Simulation summary

ScSnSbO6 (Cmmm) by HSE06 → theoretical smallest valence-to-conduction band separation at the same k-point 3.15 eV
Na2CuAsS4 (I-4) by HSE06 → theoretical smallest valence-to-conduction band separation at the same k-point 2.39 eV
half-Heusler YPtSb by HSEsol → theoretical smallest valence-to-conduction band separation at the same k-point 1.04 eV, theoretical density 9.77 g/cm^3, formation energy with respect to competing phases -202 meV/atom [experiment: band gap = 0.16 eV (high-temperature resistivity)]
Mn4Sb2S7 (P-1) by HSE06 → theoretical smallest valence-to-conduction band separation at the same k-point 1.46 eV
SnWO4 (Pnna) by HSE06 → theoretical smallest valence-to-conduction band separation at the same k-point 2.15 eV [experiment: SnWO4 (β, P213): optical gap = 2.91 eV (powder, microcubes)]
Dy3O4F (R-3m) by HSE06 (remark: 4f levels left out) → theoretical smallest valence-to-conduction band separation at the same k-point 6.24 eV
ZrTiIr2Sb2 (P-4m2) by HSE06 → theoretical smallest valence-to-conduction band separation at the same k-point 1.86 eV, theoretical density 10.64 g/cm^3, formation energy with respect to competing phases 14 meV/atom
Al4Si3O12 (I4122) by HSE06 → theoretical smallest valence-to-conduction band separation at the same k-point 6.99 eV
Sm2Hf2O7 pyrochlore by HSE06 (remark: 4f levels left out) → theoretical smallest valence-to-conduction band separation at the same k-point 5.22 eV, theoretical energy gap including spin-orbit interaction 5.13 eV
ZnGa2O4 (P4_122) by HSE06 → theoretical smallest valence-to-conduction band separation at the same k-point 3.68 eV, theoretical energy gap including spin-orbit interaction 3.68 eV
Hg2W3MoSe8 (P-3m1) by HSE06 → theoretical smallest valence-to-conduction band separation at the same k-point 0.85 eV
LiAg3Si2O6 (P2_1) by HSE06 → theoretical smallest valence-to-conduction band separation at the same k-point 2.53 eV